DFT results

compound	space group	system	functional	remark	result	measured
hexagonal ZrPdIn	#194	-	r2SCAN+SOC	-	DOS within ~0.2 eV of EF 0.494 states/eV per atom	-
RhAg2CuAl4	P3m1	-	SevenNet-0 (machine-learned potential)	-	ΔEf -0.33 eV per atom	-
2H-aluminum phosphide	-	+2% (0001) biaxial strain	LDA	-	total energy per atom referenced to zero strain 9.473 meV atom⁻¹; mean in-plane stress (negative in compression) 3.702 GPa	-
33R-silicon carbide	#160	+0.5% (11-20) biaxial strain	DD-r2SCANH	-	theoretical lowest direct bandgap 4.388 eV	unstrained SiC (3C, F-43m): smallest direct gap 6.0 eV (298 K)
tetragonal Ag4O3	#141	-	r²SCAN	-	DOS within ~0.4 eV of EF 0.416 states/eV per atom	-
monoclinic ordered Mg0.25Zn0.25Hg0.5S	#8	-	SevenNet-l3i5 (machine-learned potential)	-	average volume per atom 24.2 Å3/atom	-
MgHg4SeTe4	R3m	-	PET-OMAD-S (machine-learned potential)	-	C44 9.98 GPa; isotropic Poisson ratio (VRH) 0.374; longitudinal wave speed cL in a polycrystal 2.807 km/s; polycrystalline transverse sound velocity 1.260 km/s; Debye temperature ΘD from the average sound velocity 131.8 K	-
monoclinic AgMnO2	#12	-	HSE06	not the ground state	magnetic moment per atom 1.00 Bohr magnetons per atom	-
orthorhombic Ca3MgSe4	#44	-	r²SCAN	-	Ca–neighbour distance averaged over the 4 closest atoms 2.869 Å	-
α-titanium	-	uniaxially strained by +1% along [0001]	GFN1-xTB (tight binding)	-	total energy per atom referenced to zero strain 1.330 meV atom⁻¹; axial stress under uniaxial loading (tensile positive) 1.656 GPa	-
cubic TiAgAl2	#225	-	PBEsol	-	C44 49.44 GPa; isotropic Poisson ratio (VRH) 0.369; longitudinal wave speed cL in a polycrystal 5.230 km/s; polycrystalline transverse sound velocity 2.380 km/s; Debye temperature ΘD from the average sound velocity 318.2 K	-
Zn2GaAl	C2/m	-	HSE06	without LO-TO splitting	highest optical phonon frequency at Γ 250 cm^-1	-
tetragonal CaMg2Pd2	#139	-	HSE06	-	average volume per atom 21.2 Å3/atom	-
monoclinic LaThN2I	#11	under an applied pressure of 1 GPa	HISS+SOC	-	theoretical lowest direct bandgap 3.549 eV	-
monoclinic Ag2ZnSiS2Se2	#5	-	PBEsol	-	directional harmonic mean hole mass ⟨1/mh*⟩⁻¹ 0.983 m₀; Hill shear modulus 20.05 GPa; modulus of elasticity (Hill average) 54.58 GPa; maximum zone-centre vibrational frequency of the computational cell 482.5 cm^-1; isotropic Poisson ratio (VRH) 0.361; longitudinal wave speed cL in a polycrystal 4.257 km/s	-
monoclinic In4HfO8	#12	-	MACE-MPA-0 (machine-learned potential)	-	ΔEf -2.12 eV per atom	-
Ga4As3Sb	P3m1	-	PBEsol+D3(BJ)	-	average volume per atom 23.4 Å3/atom	-
CrVO4-type gallium phosphate	-	-	r2SCAN+D3(BJ)	-	lowest optical phonon frequency at Γ (imaginary shown as negative) 122.2 cm^-1; one-third of the trace of the high-frequency dielectric tensor 3.099; mean long-wavelength refractive index 1.760	GaPO4 (P3121): electronic permittivity 2.57 (optical); GaPO4 (cristobalite type): refractive index 1.56 (at 589 nm)
RbVI3	P63/mmc	-	SCAN+rVV10	not the ground state	ΔEf -1.38 eV per atom	-
monoclinic PtSnSeS2	#12	-2.25% (010) biaxial strain	HSE06	-	theoretical band gap 2.03 eV	-
rhombohedral CsYSeTe	#160	-	r²SCAN	-	me* 0.48 m₀	-
monoclinic Cu2CdIn2Se5	#8	-	GAM	-	lowest optical phonon frequency at Γ (imaginary shown as negative) 32.22 cm^-1	-
rhombohedral Ba2AuP	#160	-	PET-OMAD-S (machine-learned potential)	-	C44 16.55 GPa; isotropic Poisson ratio (VRH) 0.311; longitudinal wave speed cL in a polycrystal 2.719 km/s; polycrystalline transverse sound velocity 1.423 km/s; Debye temperature ΘD from the average sound velocity 144.8 K	-
orthorhombic lanthanum diselenide	#71	+2.25% (010) biaxial strain	AM05	-	theoretical lowest direct bandgap 1.312 eV	-